First-principles data

formula  symmetry  system  functional  remark  result  experiment
Zn2ScNO2  Cmc21  -  hybrid DFT (HSE06)  -  cell volume per atom 12.5 Å^3/atom  -
KY2F7  Cmmm  on the lattice of KSc2F7  LDA (VWN)  -  theoretical band gap 6.11 eV  -
KPS3  No. 71  -  SevenNet-l3i5 (machine-learned potential)  -  formation energy per atom -0.69 eV per atom  -
γ-KNO3  -  -0.5% (10-10) biaxial strain  HSE06@PBE  -  theoretical band gap 5.16 eV  -
InAuNi2  No. 123  -  PET-OMat-S (machine-learned potential)  -  bulk modulus B_0 143 GPa  -
Sr4SnTe5  I4/mmm  -  DFT (PBEsol)  -  electron effective mass 0.15 m₀  -
ZnPt6Sb  No. 225  -  hybrid DFT (HSE06)  -  theoretical band gap 0.00 eV  -
AlLaCu  P4/nmm  -  DFT (PBEsol)  -  bulk modulus B_0 59 GPa  -
GaNbF6  No. 149  +0.8% (0001) biaxial strain  DFT (PBEsol)  -  D_calc 3.058 g/cm^3; avg. NN distance r_NN 1.992 Å; shortest F–X distance (X in the first shell) 1.906 Å; longest F bond length in the first coordination shell 1.906 Å; strain perpendicular to the (0001) plane -0.757 %  -
HgCd3STe3  No. 156  -  DFT (r2SCAN)  without LO-TO splitting  top zone-centre optical mode 264 cm^-1  -
GaIn3PSb3  No. 160  at p = 2 GPa  AM05  -  N(E) within ~0.2 eV of E_F 0.041 states/eV per atom  -
ZnZr3  P-6m2  -  PET-OMat-S (machine-learned potential)  -  cell volume per atom 21.8 Å^3/atom  -
In4NP2Sb  No. 115  -  PBEsol+D3  doubtful: it includes the strain energy of another functional's geometry  formation energy per atom 0.00 eV per atom  -
Pb4SSe2Te  No. 160  -  r²SCAN+SOC  doubtful: it includes the strain energy of another functional's geometry  formation energy per atom -0.52 eV per atom  -
Hg2CuBS4  No. 82  -  PET-OMAD-S (machine-learned potential)  without LO-TO splitting  top zone-centre optical mode 610 cm^-1  -
LuScSe2O6F2  Pm  -  LC-ωPBE  -  highest Gamma-point phonon wavenumber of the calculated cell 949.6 cm^-1  -
Sr3Ca3Pt3AgAu2  C2  -  DFT (LDA)  doubtful: it includes the strain energy of another functional's geometry  formation energy per atom -0.71 eV per atom  -
Cs2Pd2PtSe4  Fmmm  +1.5% biaxial strain in the (010) plane, other dimensions held  r²SCAN+D3(BJ)  -  strain energy per atom 2.053 meV per atom; mean in-plane normal stress in the tension-positive convention 0.735 GPa  -
CuSiSbS  No. 160  -  DFT (PBEsol)  -  cell volume per atom 21.2 Å^3/atom  -
WNb3C4  P-6m2  -  DFT (r2SCAN)  -  intrinsic resistivity at 300 K 57.3 μΩ cm  -
AuPdCa2  No. 225  -0.5% (110) biaxial strain  hybrid DFT (HSE06)  without LO-TO splitting  top zone-centre optical mode 211 cm^-1  -
brownmillerite Sr2In2O5  Ima2  +2% uniaxial strain along [001]  DFT (PBEsol)  -  cell volume per atom 15.6 Å^3/atom  unstrained Sr2In2O5 (Ima2): volume 15.46 Å³/atom (diffraction)
TiTa5C3  No. 156  -  hybrid DFT (HSE06)  -  N(E) within ~0.2 eV of E_F 0.346 states/eV per atom  -
TaTlF6  No. 166  -  QSGW  -  theoretical smallest direct gap 10.35 eV  -
Bi3AuPt  No. 11  constrained to the NiAuBi3 lattice  DFT (r2SCAN)  -  lowest zone-centre optic mode frequency (negative when imaginary) 30.69 cm^-1  -
NbCuAuAgTe4  No. 16  -  DFT (r2SCAN)  -  cell volume per atom 30.0 Å^3/atom  -
SnAlSeS  No. 46  -  hybrid DFT (HSE06)  -  N(E) within ~0.4 eV of E_F 0.254 states/eV per atom; highest Gamma-point phonon wavenumber of the calculated cell 469.4 cm^-1; AlSnS2–AlSnSe2 mixing energy (I4/mcm endmembers as reference) -1.399 meV per atom  -
Mo4W5  No. 139  at p = 5 GPa  r²SCAN+SOC  -  N(E) within ~0.2 eV of E_F 0.435 states/eV per atom  -
AlIr2TaCa  No. 119  -  DFT (LDA)  -  cell volume per atom 18.5 Å^3/atom  -
CaSrBaF6  No. 44  -  DFT (r2SCAN)  -  formation energy per atom -4.19 eV per atom  -
MoScB2  No. 38  -  r²SCAN+D3(BJ)  -  formation energy per atom -0.66 eV per atom  -
GaAlB3N5  R3m  at 5 GPa  hybrid DFT (HSE06)  -  volumetric change -1.707 %  -